Q: What does DFT (r2SCAN) give for LaCu2P2 (space group I4/mmm)?
A: The mean atomic volume is 17.1 Å³ per atom.

Q: What does r2SCAN+SOC give for Sn4Si2Ge5N (space group Amm2) (two solute atoms far from each other)?
A: The density of states N(E) averaged over approximately EF ± 0.4 eV is 0.142 states/eV per atom.

Q: What does PET-OMat-S (machine-learned potential) give for NbVMo2Pt8 (space group Fmmm)?
A: The mean atomic volume is 15.4 Å³ per atom.

Task: estimate the r2SCAN+rVV10+SOC result for the La5YAg4(110) surface (space group P4/mmm) (t_film = 10.6 Å).
Answer: work function φ 2.91 eV

Task: estimate the BLYP result for NaBiHf2O6 (space group R3).
Answer: computed widest band gap in the vicinity of the Fermi level 3.526 eV and computed electronic gap between occupied and empty levels 3.526 eV

Q: What does hybrid DFT (HSE06) give for a (010)-oriented surface of lithium azide (LiN3) (t_film = 11.5 Å)?
A: The VBM depth below vacuum is 6.64 eV.

Task: estimate the r2SCAN+D3(BJ)-ATM result for neutral antisite yttrium on the indium sublattice (site 3 of 3) in Y2Sc3In3N8 (space group P-4m2) (32-atom supercell).
Answer: computed widest band gap in the vicinity of the Fermi level 1.273 eV and computed electronic gap between occupied and empty levels 1.273 eV

Task: estimate the HSE12s result for Pb5GeSe6 (space group P-62m) (remark: doubtful: the gap is so narrow that the bands may be inverted).
Answer: harmonic average of the effective mass of holes over crystal directions 0.157 m₀

Q: What does DFT (PBEsol) give for the (010) surface of In5P2As2Sb (space group Cm) (4.3 Å film)?
A: The conduction band minimum below the vacuum level is 3.62 eV.

Q: What does rev-vdW-DF2 give for Mo substituting for Ta in TaTi3Si2Ge2 (space group Pmm2) (1 in 4) (remark: doubtful: it includes the strain energy of another functional's geometry)?
A: The substitution energy is 0.34 eV.

Task: estimate the DFT (r2SCAN) result for tetragonal platinum(II) sulfide.
Answer: mean atomic volume 18.7 Å³ per atom
Experimentally, it has a volume of 18.36 Å³/atom (diffraction).

Task: estimate the MACE-MPA-0 (machine-learned potential) result for BiSb3S8 (space group Cm) (remark: doubtful: it includes the strain energy of another functional's geometry).
Answer: formation energy -0.19 eV per atom

Task: estimate the DFT (r2SCAN) result for CrIr2Rh (space group P4/mmm).
Answer: lattice parameter a 3.799 Å and unit-cell parameter c 3.788 Å

Q: What does DFT (r2SCAN) give for a sheet of SnTeS4?
A: The conduction band minimum below the vacuum level is 5.11 eV.

Task: estimate the DFT (PBEsol) result for the neutral selenium vacancy (next to 1 Cd and 3 Zn) in CdHgZn6Se8 (space group P-42m) (32-atom host supercell, chemical potentials taken from the elemental phases).
Answer: formation energy 2.96 eV

Task: estimate the HSEsol result for the neutral niobium vacancy in ordered Ta0.5Nb0.5As (space group Imm2) (36-atom supercell at -2.4% (001) epitaxial strain, {001} in tetragonal indexing) (remark: doubtful: the moment doesn't fit the electron count, so bands are partly filled on this k-mesh).
Answer: computed electronic gap between occupied and empty levels 0.000 eV, total spin moment ms of the cell 1.457 μ_B and max. atomic spin moment ms 0.156 μ_B

Task: estimate the r2SCAN+SOC result for a sheet of Zr3TiTe8 (space group R-3m) (1 layer).
Answer: work function φ 4.96 eV

Task: estimate the DFT (r2SCAN) result for an yttrium atom occupying a zirconium lattice site in Zr2MoFe3 (space group R-3m) (sublattice concentration 1/12).
Answer: lattice parameter a 5.107 Å, unit-cell parameter c 12.59 Å, mean distance between the dopant and its 16 nearest neighbours 3.060 Å and relative change in volume per atom 0.762 %

Task: estimate the HLE17 result for NaF3 (space group R-3m).
Answer: average electron effective mass 2.64 m₀

Task: estimate the DFT (r2SCAN) result for a rhodium atom occupying a silicon lattice site in B20 cobalt monosilicide (space group P2_13) (sublattice concentration 1/16).
Answer: lattice parameter a 4.410 Å, mean distance between the dopant and its 13 nearest neighbours 2.564 Å and relative change in volume per atom 1.817 %

Q: What does DFT (PBEsol) give for Ni substituting for Ti (site 1 of 2) in BaTiO3 (space group C2221) (1 in 6)?
A: The substitution energy is 8.13 eV.

Q: What does hybrid DFT (HSE06) give for an indium atom occupying an antimony lattice site (site 1 of 2) in Y6Bi2Sb3Te (space group P-1) (sublattice concentration 1/9)?
A: The density of states N(E) averaged over approximately EF ± 0.4 eV is 0.175 states/eV per atom.

Task: estimate the hybrid DFT (HSE06) result for a neutral C interstitial in CaLa4Se5 (space group I4/m) (30-atom cell).
Answer: density of states N(E) averaged over approximately EF ± 0.4 eV 0.333 states/eV per atom

Q: What does r2SCAN+SOC give for the Y6Al2N(111) surface (space group Fm-3m) (t_film = 21.9 Å)?
A: The work function φ is 3.55 eV.

Task: estimate the r2SCAN+rVV10 result for In3Ga2AlN6 (space group R3).
Answer: formation energy -0.50 eV per atom

Task: estimate the hybrid DFT (HSE06) result for Na4CdHgSn2Se8 (space group P-42m).
Answer: mean atomic volume 25.8 Å³ per atom

Task: estimate the HISS result for the Ga5P2As2Sb(100) surface (space group C2) (t_film = 8.9 Å).
Answer: computed E_gap 1.37 eV

Q: What does PET-OMat-S (machine-learned potential) give for the Co2Pt2Ni3(101) surface (space group I4/mmm) (t_film = 7.8 Å)?
A: The surface formation energy is 2.20 J/m2.

Q: What does hybrid DFT (HSE06) give for the neutral oxygen vacancy (next to 3 Mg and 1 Si) in Mg4SnSiO8 (space group C2/m) (28-atom supercell)?
A: The computed widest band gap in the vicinity of the Fermi level is 2.379 eV and the computed electronic gap between occupied and empty levels is 1.797 eV.

Q: What does DFT (r2SCAN) give for a tantalum atom occupying a calcium lattice site in Ca3AlO (space group Pm-3m) (sublattice concentration 1/24)?
A: The lattice parameter a is 4.790 Å, the mean distance between the dopant and its 2 nearest neighbours is 2.051 Å and the relative change in volume per atom is -2.090 %.

Task: estimate the hybrid DFT (HSE06) result for a lead atom occupying a copper lattice site in wurtzstannite copper zinc germanium sulfide (sublattice concentration 1/8) (remark: doubtful: a missing or small moment may come from starting with too little spin, or none).
Answer: substitution energy 2.43 eV

Task: estimate the PET-OMAD-S (machine-learned potential) result for CaCuPtGe2 (space group I-4m2).
Answer: mean atomic volume 17.7 Å³ per atom